copper indium sulfide (P1) by PBE0 → volume 21.6 Å^3/atom [experiment: CuInS2 (I-42d): volume = 21.04 Å³/atom (diffraction)]
La₂Mn₃RhP₄ (P4̄m2) by r2SCAN meta-GGA → calculated electronic band gap 0.00 eV
Sr₃ZrTi₂N₆ (Pmmn) by r2SCAN meta-GGA → formation energy from the elements -1.58 eV atom⁻¹
L12 PaIr₃, (221) face by r2SCAN meta-GGA → WF 4.00 eV
V₅O₈(PO₄)₃ (P4/n) by r2SCAN meta-GGA → crystal density 3.40 g/cm³, decomposition energy ΔEd (compound minus competing phases) 4 meV/atom, cohesive energy 5.67 eV atom⁻¹
In₄SnSe₄ (I4̄) by r²SCAN+rVV10 → shear modulus 15 GPa, E 37 GPa
barium iron tantalate (Fm3̄m), (110) face by r²SCAN+U → surface energy σ 1.23 J/m2
Gd8RhTa7O32 (C2) by r²SCANh → Eg (r2SCANh) 1.58 eV
rubidium tantalate (Pm3̄m) by GGA-PBEsol → shear modulus 132 GPa, E 325 GPa
Ti₂V₂C₃ (C2/m) by r2SCAN meta-GGA → bulk modulus B0 214 GPa
MgRhSb (F-43m) by r²SCAN+rVV10 → volume 19.7 Å^3/atom
HgInAsSe (R3m), (11-20) surface by r²SCAN+rVV10 → surface energy σ 0.48 J/m2
K₃LaIrO₆ (R3̄c) by GGA-PBEsol → crystal density 4.92 g/cm³, decomposition energy ΔEd (compound minus competing phases) 25 meV/atom
B₃AsP₂ (Imm2) by HSE06+D3 → net magnetization 0.00 Bohr magnetons per atom
BiTa₈Nb₇O₄₀ (Cm), (111) face by r2SCAN meta-GGA (remark: may be polar) → surface energy σ 0.87 J/m2
Na₂Ni₂C₆O₁₅ (R3̄c) by r²SCAN+U → formation energy from the elements -1.46 eV atom⁻¹
TiMoC (P4/nmm), (110) face, slab: large by RPBE → energy of hydrogen adsorption with the revised Perdew–Burke–Ernzerhof (RPBE) functional -0.96 eV, energy of sulfur adsorption with the revised Perdew–Burke–Ernzerhof (RPBE) functional -2.98 eV, difference in energy of adsorption (H minus S) at the GGA-RPBE level 2.02 eV
In₁₃CmSe₂₁ (P1) by HSE06 hybrid DFT → calculated electronic band gap 1.36 eV
magnesium indium selenide (I4̄), (101) face by r²SCAN+rVV10 (remark: may be polar) → surface energy σ 0.61 J/m2
RuPtZn₆ (Fm3̄m) by r2SCAN meta-GGA → formation energy from the elements -0.27 eV atom⁻¹
Hf7B10N2 (P-3m1) by r2SCAN meta-GGA → formation energy from the elements -1.24 eV atom⁻¹
RbSm3Hf4Sb2Te2O24 (P-3) by HSE06 hybrid DFT (remark: 4f levels left out) → calculated electronic band gap 4.99 eV
La₅Nb₂O₁₂ (C2/m) by HSE06 hybrid DFT → calculated electronic band gap 1.85 eV
NiCu₂Sn₄ (C2/m) by r2SCAN meta-GGA → crystal density 8.27 g/cm³, decomposition energy ΔEd (compound minus competing phases) 51 meV/atom, cohesive energy 3.63 eV atom⁻¹, DOS at the Fermi level 0.33 per eV per atom